MACE-MPA-0 (machine-learned potential) run on Sr2Ca in I4/mmm finished: V/N = 50.6 Å3/atom
MS0 run on Ta3Pt in Pm-3n finished: V/N = 16.8 Å3/atom
optB86b-vdW run on L12 CrPd3 finished: V/N = 14.5 Å3/atom
HSE06 hybrid DFT run on Pb2CdSnSe4 in P2/m finished: V/N = 27.2 Å3/atom
PET-OMat-S+D3(BJ) (machine-learned potential) run on GaBr2 in C2/m finished: V/N = 32.6 Å3/atom
vdW-DF-C09 run on BaSrCdMoO6 in F-43m finished: V/N = 14.1 Å3/atom
r2SCAN meta-GGA run on antiperovskite ZnCo3N finished: V/N = 10.3 Å3/atom
DFT (PBEsol) run on MnAl12 in Im-3 finished: V/N = 15.7 Å3/atom
r2SCAN meta-GGA run on ScIn3 in Fm-3m finished: V/N = 24.3 Å3/atom [expt.: ScIn3 (Pm-3m): volume 22.18 Å³/atom (diffraction)]
DFT-LDA run on SnSb2S2Te2 in R3m finished: V/N = 26.8 Å3/atom
r2SCAN meta-GGA run on Sr2ZnCd3Sn2Si2 in C2 finished: V/N = 24.5 Å3/atom
optB88-vdW run on SrAgP in P63/mmc finished: V/N = 23.7 Å3/atom [expt.: volume 23.09 Å³/atom (diffraction)]
HSE12s run on AlNbO4 in I4_1md finished: V/N = 10.1 Å3/atom
r2SCAN meta-GGA run on In2Al3GaP6 in P1 finished: V/N = 22.1 Å3/atom
PET-OMat-S (machine-learned potential) run on B2NP in Pmc2_1, +3.6% biaxial strain in the (001) plane finished: V/N = 9.3 Å3/atom
PBEsol+D3 run on chalcopyrite CuInSe2 in I-42d finished: V/N = 24.0 Å3/atom [expt.: volume 24.24 Å³/atom (diffraction)]
OFR2 run on MgHgC4N4S4 in I-4 (remark: doubtful: it relaxed to a cell whose proportions differ from the given one's by over 8%) finished: V/N = 18.7 Å3/atom
r2SCAN meta-GGA run on MgCd3S4 in P-43m finished: V/N = 24.7 Å3/atom
HISS run on TaRuAu in I4mm finished: V/N = 16.1 Å3/atom
PET-OMat-S (machine-learned potential) run on MgO in P3m1 finished: V/N = 12.2 Å3/atom [expt.: MgO (Fm-3m): volume 9.35 Å³/atom (300 K, diffraction)]
optB86b-vdW run on ZrAg3 in P63/mmc finished: V/N = 18.4 Å3/atom
HSE06 hybrid DFT run on D019 Fe3Ga, +0.8% uniaxial strain along [0001] (remark: doubtful) finished: V/N = 13.1 Å3/atom [expt.: unstrained Fe3Ga (Pm-3m): volume 12.67 Å³/atom (diffraction)]
r2SCAN+D4 run on SrZnO2 in R-3m, -1% biaxial strain in the (10-10) plane finished: V/N = 18.4 Å3/atom [expt.: unstrained SrZnO2 (Pnma): volume 13.90 Å³/atom (diffraction)]
r2SCAN+SOC run on LaCaAuAg in F-43m finished: V/N = 25.5 Å3/atom
DFT (PBEsol) run on TiPdSn in P6_3/mmc finished: V/N = 17.1 Å3/atom
r2SCAN meta-GGA run on MgCu2GeSe3Te in Cm finished: V/N = 24.0 Å3/atom
DFT-LDA run on TeOSe in P21/m finished: V/N = 18.4 Å3/atom
vdW-DF3-opt2 run on KNa2VO4 in I-42m, at 2.5 GPa finished: V/N = 14.3 Å3/atom
DFT (PBEsol) run on LaAg2 in I4/mmm finished: V/N = 23.0 Å3/atom
r2SCAN meta-GGA run on Pt2Co5NiGe4 in Fmm2 (remark: doubtful) finished: V/N = 13.1 Å3/atom
HISS+SOC run on Ba2LuPO6 in Fm-3m, +0.8% biaxial strain in the (001) plane finished: V/N = 12.5 Å3/atom
DFT (PBEsol) run on CdZn6Se7 in R3m finished: V/N = 23.1 Å3/atom